double perovskite Cs2NaFeCl6 by DFT-r2SCAN → a 10.376 Å [measured: a = 10.333 Å (X-ray powder diffraction)]
zincblende CdTe (F-43m, #216) by PBE0 → a 6.566 Å [measured: a = 6.477 Å]
cubic RbBH4 (F-43m, #216) by r2SCAN0 → a 6.923 Å
CeCu2Si2 (I4/mmm) by vdW-DF3-opt2 → a 4.072 Å, c 9.762 Å [measured: a = 4.094, c = 9.93 Å (ThCr2Si2 type, 298 K)]
Y5Si3 (P63/mcm) by BLYP → a 8.525 Å, c 6.513 Å [measured: a = 8.429, c = 6.352 Å (Mn5Si3 type)]
A15 Cr3Ga by r2SCAN-L → a 4.574 Å [measured: a = 4.64 Å (Cr3Si type)]
wurtzite AlN by DFT-PBE → a 3.130 Å, c 5.018 Å [measured: a = 3.11 Å (hP4)]
A15 Zr3Au by DFT-HSE06 → a 5.503 Å [measured: a = 5.482 Å (A15)]
cementite (Fe3C) by r2SCAN+D3 → a 5.155 Å, cell length b 6.516 Å, c 4.525 Å [measured: a = 5.084, b = 6.738, c = 4.514 Å (60 K, diffraction, on the paper's own axes)]
half-Heusler ZrNiSn (F-43m) by LAK → a 6.216 Å [measured: a = 6.109 Å (neutron powder diffraction)]
weissbergite (TlSbS2) by HSE06+D3 → a 6.043 Å, cell length b 6.212 Å, c 11.618 Å, unit-cell parameter α 101.69 deg, β 97.94 deg, interaxial angle gamma 104.17 deg [measured: a = 6.123, b = 6.293, c = 11.838 Å (on the paper's own axes)]
Na2O (Fm-3m) by rVV10 → a 5.552 Å [measured: a = 5.55 Å (295 K)]
Cs2CuCl4 (Pnma, #62) by BEEF-vdW → a 10.108 Å, cell length b 7.875 Å, c 12.733 Å [measured: a = 9.753, b = 7.609, c = 12.394 Å (powder XRD, on the paper's own axes)]
Y5Sn3 (P63/mcm, #193) by BLYP → a 9.060 Å, c 6.712 Å [measured: a = 8.902, c = 6.536 Å (hexagonal, hP16)]
Na2ZnGe2S6 (Cc) by optB86b-vdW → a 7.243 Å, cell length b 12.371 Å, c 11.465 Å, β 99.91 deg
Sr4V2O4(Se2O5)(SeO3)4 (Fdd2, #43) by HSEsol → a 12.005 Å, cell length b 25.305 Å, c 12.761 Å [measured: a = 12.158, b = 25.161 Å (single crystal, 296 K, single-crystal X-ray diffraction, on the paper's own axes)]
AgPd(IO3)3 (P-1, #2) by HSE06+D3 → a 7.149 Å, cell length b 7.985 Å, c 8.599 Å, unit-cell parameter α 62.86 deg, β 76.21 deg, interaxial angle gamma 82.14 deg
wulfenite (PbMoO4) by revPBE → a 5.561 Å, c 12.538 Å [measured: a = 5.435, c = 12.11 Å (wulfenite)]
CeIn3 (Pm-3m, #221) by PBE0 → a 4.722 Å [measured: a = 4.689 Å]
Bi12TiO20 (I23) by vdW-DF3-opt2 → a 10.194 Å [measured: a = 10.202 Å (293 K, diffraction)]
MgB4 (Pnma) by revPBE → a 5.507 Å, cell length b 4.416 Å, c 7.478 Å [measured: a = 5.464, b = 4.428, c = 7.472 Å (diffraction, on the paper's own axes)]
L12 TaRh3 (Pm-3m, #221) by r2SCAN+D4 → a 3.854 Å [measured: a = 3.86 Å]
BaAg2SnS4 (I222, #23) by revPBE → a 6.896 Å, cell length b 7.591 Å, c 8.397 Å [measured: a = 6.885, b = 7.122, c = 8.136 Å (single crystal, single-crystal X-ray diffraction, on the paper's own axes)]
B27-TiB by DFT-HSE06 → a 6.075 Å, cell length b 3.033 Å, c 4.538 Å [measured: a = 6.14, c = 4.57 Å (polycrystal, Debye-Scherrer X-ray powder diffraction, on the paper's own axes)]